* potassium silver gallium fluoride K2AgGaF6 (Fm-3m): GGA-PBE theoretical direct band gap 2.120 eV
* MgO (Fm-3m): HSE theoretical direct band gap 6.585 eV [measured: band gap = 7.8 eV (direct)]
* TiSiC$_{2}$ (P6$_{3}$mc, hexagonal), +1% biaxial strain in the (0001) plane: HSE theoretical direct band gap 1.890 eV
* Ba$_{2}$SrTi$_{3}$O$_{9}$ (Amm2, orthorhombic), +2.4% biaxial strain in the (001) plane: WC theoretical direct band gap 2.405 eV
* ordered Ga$_{0.75}$In$_{0.25}$N (P3m1, trigonal): r2SCAN+SOC theoretical direct band gap 1.070 eV [measured: Ga0.75In0.25N (alloy, P63mc): band gap = 2.55 eV (film, 105 nm, 295 K, optical transmission)]
* cubic Ag$_{2}$O: HSE theoretical direct band gap 1.116 eV [measured: band gap = 1.2 eV (300 K)]
* rock-salt MgS: PBE+D3(BJ) theoretical direct band gap 3.949 eV
* zinc-blende ScN (F-43m): r2SCANh theoretical direct band gap 3.546 eV [measured: ScN (rock-salt, Fm-3m): smallest direct gap = 2.1 eV]
* Mg2STe (P3m1): HSE06+D3(BJ) theoretical direct band gap 2.384 eV
* TiSiO$_{4}$ (Cmmm, orthorhombic), +1.6% uniaxial strain along [100]: r²SCAN theoretical direct band gap 1.584 eV
* AlIn$_{5}$P$_{6}$ (Cm, monoclinic): AM05 theoretical direct band gap 0.820 eV
* ordered Zr$_{0.5}$Ti$_{0.5}$O$_{2}$ (I$\bar{4}$m2, tetragonal): GGA-PBEsol theoretical direct band gap 2.496 eV [measured: Zr0.5Ti0.5O2 (alloy, Pbcn): band gap = 3.65 eV (diffuse reflectance at room temperature)]